At the PET-MAD-S 1.6 (machine-learned potential) level, HfScW2Mo2 (space group Imm2) (remark: without LO-TO splitting) shows a highest zone-center phonon frequency of 307 cm-1. At the GGA-PBEsol level, IrNiSi2 (space group Pmm2, no. 25) shows a volume of 12.4 Å³/atom. According to rigid-ion Morse (force field), cuprous aluminate (CuAlO2) (space group R3m, no. 160) has a volume of 9.3 Å³/atom. Measurements on CuAlO2 (R-3m) find a volume of 10.04 Å³/atom (diffraction). At the PBE0@PBE level, Mg4Se3S (space group Pm-3m) (+1.2% shear strain between [001] and [110]) shows a calculated band gap of 3.39 eV. According to PBE+D3(BJ), CdMg4S4Te (space group R3m) (-2% biaxial strain in the (0001) plane) has a calculated smallest direct gap of 0.494 eV. At the revTPSS level, Zr4C3N (space group R-3m) (-0.75% biaxial strain in the (0001) plane) shows a density of states within about 0.2 eV of the Fermi level of 0.172 states/eV per atom. At the GGA-PBEsol level, CoFe6Ni (space group Amm2, no. 38) (+0.5% biaxial strain in the (001) plane) shows a net magnetic moment of 2.15 μB/atom. At the PET-OMAD-S (machine-learned potential) level, B3In2P5 (space group Imm2, no. 44) shows a lowest optical phonon at the zone centre (negative if imaginary) of 75.48 cm⁻¹.